Simulation summary

Within SevenNet-l3i5 (machine-learned potential), ordered In0.25Ga0.75N (P-4m2, tetragonal) (remark: without LO-TO splitting) is found to have a top optical phonon of 639 cm⁻¹. Ni3Sb2PBr (C2) (+1.5% uniaxial strain along [100]) was studied in GGA-PBEsol, where its lattice constant a equals 11.24 Å, its lattice constant b equals 7.773 Å, its lattice constant c equals 7.871 Å, its density equals 7.302 g/cm³, its mean distance to the nearest neighbour equals 2.322 Å and its shortest distance from Br to its first shell of neighbours equals 2.343 Å. Within GGA-PBE, ZrAl2SrO6 (R32, rhombohedral) (at 6 gigapascals) is found to have a mean electron mass of 1.40 electron masses. FeVSr2O5 (Fmm2, orthorhombic) was studied in PBE+U, where its lattice constant a equals 7.962 Å, its lattice constant b equals 8.114 Å and its lattice constant c equals 15.83 Å. ordered ZrS1.5Se0.5 (P3m1, trigonal) was studied in r²SCAN+rVV10, where its mean electron mass equals 0.66 electron masses. Hf2Zr2CN3 (R3m) was studied in GGA-PBEsol, where its lattice constant a equals 3.219 Å, its lattice constant c equals 31.58 Å, its density equals 10.43 g/cm³, its mean distance to the nearest neighbour equals 2.258 Å, its shortest distance from Hf to its first shell of neighbours equals 2.231 Å and its longest distance from Hf to its first shell of neighbours equals 2.307 Å. cubic SnBaO3 (Pm-3m, cubic) (initial space group Amm2) was studied in rigid-ion Morse (force field), where its energy relative to the Pm-3m structure equals 0.00 meV/atom. Within GGA-PBEsol, Sn2CSi (P21/m) (remark: without LO-TO splitting) is found to have a top optical phonon of 707 cm⁻¹. Within r²SCAN, ordered W0.125Mo0.875N (P3m1, trigonal) (-0.5% (0001) biaxial strain) is found to have a computed band gap of 0.0 eV. Within revPBE, ordered KTa0.5Nb0.5O3 (P4mm, tetragonal) (-1% (001) biaxial strain) is found to have a computed band gap of 1.6 eV. In experiments on unstrained KTa0.5Nb0.5O3 (alloy), the band gap is 3.6 eV. Cd2TiGeO6 (R3) was studied in PBE+U, where its computed smallest direct gap equals 2.299 eV. Within LAK, CdCrSTe (P3m1, trigonal) is found to have a net moment of 1.0 μB per atom. RuPtGeSi (P4mm, tetragonal) was studied in PET-OMat-S (machine-learned potential) (remark: without LO-TO splitting), where its top optical phonon equals 312 cm⁻¹. Within GW (G₀W₀@PBEsol), GaTe (R3m, rhombohedral) is found to have a computed smallest direct gap of 1.190 eV. In the lab, GaTe (P63/mmc) shows a smallest direct gap of 1.45 eV (film, optical transmission). Within GGA-PBEsol, Pd6ScNaO8 (Pm-3, cubic) is found to have an energy of formation of -1.2 eV per atom. A sheet of ordered W0.5Mo0.5Se0.75S0.25Te was studied in r²SCAN (remark: doubtful), where its electron affinity equals 4.4 eV. ordered Ga0.5Sc0.5N (P3m1, trigonal) was studied in optB88-vdW, where its volume equals 13 Å³ per atom. NbCoAl2 (P4/mmm) (spins ferromagnetic) was studied in GGA-PBEsol, where its energy of formation equals -0.3 eV per atom. Within PET-OMAD-S (machine-learned potential), CdGeN2 (R3m, rhombohedral) is found to have a shear modulus (Hill average) of 48.10 GPa, a Young's modulus (Hill average) of 128.2 GPa, an elastic constant C11 of 176.2 GPa, an elastic constant C12 of 79.57 GPa, an elastic constant C13 of 92.00 GPa and an elastic constant C33 of 306.8 GPa. NaCl-type SnTe (at 1.5 gigapascals) was studied in r²SCAN, where its lattice constant a equals 6.304 Å, its density equals 6.532 g/cm³, its mean distance to the nearest neighbour equals 3.152 Å, its shortest distance from Sn to its first shell of neighbours equals 3.152 Å, its longest distance from Sn to its first shell of neighbours equals 3.152 Å and its change in volume equals -3.137 %. As measured, SnTe (Fm-3m) at ambient pressure has a density of 6.445 g/cm³ (single crystal, 300 K). As measured, SnTe (cubic, Fm-3m) at ambient pressure has a = 6.28 Å. Within GGA-PBE, MgZnW2O8 (P2) (+2% biaxial strain in the (001) plane) is found to have a mean electron mass of 1.50 electron masses. cubic WO3 (lattice parameters set to ReO3 values) was studied in r²SCAN+SOC, where its computed smallest direct gap equals 1.837 eV. As measured, unstrained WO3 (P21/c) has a smallest direct gap of 3.5 eV (direct optical gap, photoelectrochemical). Ti2Ni3PdSi2 (Pmm2, orthorhombic) was studied in PET-OMat-S (machine-learned potential) (remark: without LO-TO splitting), where its top optical phonon equals 336 cm⁻¹. ordered Cd0.5Zn0.5S (P3m1, trigonal) (-4.5% (0001) biaxial strain) was studied in PET-OMat-S (machine-learned potential), where its energy relative to the unstrained cell equals 32.91 meV/atom and its mean in-plane stress, positive in tension equals -5.314 GPa.